[PBEsol+D3(BJ)] Ag2HgBr2I2 in P1, +1.5% biaxial strain in the (010) plane, other dimensions held: computed bandgap = 1.19 eV
[evGW0@r2SCAN] triclinic BaAg₂GeSSe₃ in P1, ε_[100] = +2%, uniaxial: computed bandgap = 1.41 eV
[PBEsol+DMFT] rhombohedral Nb₂V₃Al in R3̄m: computed bandgap = 0.00 eV
[HSE06] tetragonal CsAgCl₂ in P4/nmm: computed bandgap = 3.60 eV [measured: CsAgCl2 (Cmcm): optical gap = 4.17 eV (powder, UV-vis spectrum)]
[PBEsol] trigonal Li₃LaAs₂ in P3̄m1: computed bandgap = 0.43 eV
[r2SCAN+rVV10] cubic Mn₂CoIn in F4̄3m, biaxially strained by -1.5% in the (111) plane (remark: not the ground state): computed bandgap = 0.00 eV
[HSE06] BaNi2P2 in I4/mmm, at 1.5 GPa (remark: doubtful: it relaxed to a cell whose proportions differ from the given one's by over 8%): computed bandgap = 0.00 eV [measured: BaNi2P2 (I4/mmm) at ambient pressure: band gap = 0 eV (a metal, no gap)]
[HSE06] rhombohedral InGaAl₂P₄ in R3m: computed bandgap = 1.86 eV